| Compound | Space group | Case | Theory | Remark | Highest zone-center phonon [cm⁻¹] | measured |
|---|---|---|---|---|---|---|
| trigonal BeZnSeTe | P3m1, #156 | - | PBEsol | without LO-TO splitting | 460 | - |
| B2AlAsSb2 | P3m1 | - | r2SCAN | without LO-TO splitting | 608 | - |
| tetragonal ordered HgSe0.2Te0.8 | I4/mmm, #139 | - | rev-vdW-DF2 | without LO-TO splitting | 132 | - |
| Al2PSb | R3m | - | PBE | without LO-TO splitting | 405 | - |
| hexagonal WS2 | - | - | optB88-vdW | without LO-TO splitting | 425 | highest zone-centre phonon = 438.3 cm⁻¹ (powder, 300 K, infrared reflectance) |
| cubic Ag2Se | Fm-3m, #225 | biaxial ε∥ = +2.4%, (001) plane | PET-OMAD-S (machine-learned potential) | without LO-TO splitting | 94 | - |
| cubic CsI | Fm-3m, #225 | biaxial ε∥ = +1.5%, (001) plane | PBE | without LO-TO splitting | 57 | unstrained CsI (Pm-3m): highest zone-centre phonon = 63.71 cm⁻¹ (measured phonon dispersion) |
| InGaSe2 | P-6m2 | - | PBE+D3(BJ) | without LO-TO splitting | 296 | - |
| orthorhombic Mg2CuO3 | Immm, #71 | - | MACE-MPA-0 (machine-learned potential) | without LO-TO splitting | 793 | - |
| hexagonal Li3N | P6/mmm, #191 | [0001] axis strained uniaxially by +0.5% | PBEsol | without LO-TO splitting | 671 | - |
| TiYAl2O6 | Imm2 | - | PBE | without LO-TO splitting | 727 | - |
| PtCuNi | F-43m | - | PBE | without LO-TO splitting | 242 | - |